DFT results

Compound; Symmetry; Case; Method; Remark; Result; measured
EuTi2Ir2; I4/mmm; with the lattice vectors of CaTi2Ir2; PBEsol+U; -; total magnetic moment per atom 1.47 μB per atom; -
wurtzite HgTe; P63mc; -; r2SCAN; without LO-TO splitting; highest phonon wavenumber at q = 0 (without LO–TO splitting) 134 cm^-1; HgTe (zinc blende, F-43m): highest zone-centre phonon = 116 cm⁻¹ (film, 1.5 K, resonant Raman scattering)